* GaAlO3 (Pna2_1, orthorhombic): DFT-r2SCAN computed band gap 4.14 eV; vs measured: GaAlO3 (alloy, R-3c): band gap 6.45 eV (film, XPS energy-loss onset)
* spinel MgRh2O4: DFT-HSE06 computed band gap 3.12 eV
* GeSb12O20 (I23): DFT-HSE06 computed band gap 3.35 eV
* Cs2SrSiS4 (P21/c): DFT-r2SCAN computed band gap 4.00 eV
* LiAlSiS4 (Pc): r2SCAN+rVV10 computed band gap 2.97 eV
* Ru2SeS3 (R-3): DFT-HSE06 computed band gap 1.40 eV
* Ba3Ag2Si2Te8 (I-42d): DFT-HSE06 computed band gap 1.49 eV
* SrCuAsH (P4/nmm, tetragonal): r2SCAN+rVV10 computed band gap 0.00 eV